Calculations on cubic perovskite yttrium orthoaluminate with DFT-PBE yield a lowest zone-center optical phonon frequency (negative if imaginary) of -93.39 1/cm and a mean electronic dielectric constant ε_∞ of 4.658. Experiment gives YAlO3 (orthorhombic distorted perovskite (Pbnm), Pnma) an electronic permittivity of 3.625 (single crystal, along b, 300 K, spectroscopic ellipsometry).
With DFT-PBE, we obtain for a sheet of Nb2MoWS8 an electron affinity of 5.82 eV.
With PBEsol+U, we obtain for TiZrHf₂O₈ (P4̄m2) a theoretical band gap of 2.81 eV.
Calculations on In₄TeSeS₂ (P3m1) with PBE+D3(BJ) yield an elastic stiffness c33 of 36.99 GPa and an elastic stiffness c44 of 8.55 GPa.
With SevenNet-0 (machine-learned potential), we obtain for Ga₃AsBi₂ (P3m1) a V/N of 29.8 Å3/atom.
Calculations on marcasite-type iron diselenide (+3% uniaxial strain along [001]) with MACE-MPA-0 (machine-learned potential) yield an energy difference ΔE with respect to the unstrained lattice of 6.004 meV/atom and a uniaxial stress (tension positive) of 4.107 GPa.
Calculations on a sheet of Hf2TiSe3Te3 (+1% biaxial strain in its plane) with DFT (r2SCAN) yield a theoretical band gap of 0.00 eV.
With DFT-PBE, we obtain for PtMoTe4 (P-6m2) (+2% biaxial strain in the (0001) plane) a near-Fermi-level density of states (DOS, window half-width ≈ 0.2 eV) of 0.531 states/eV per atom.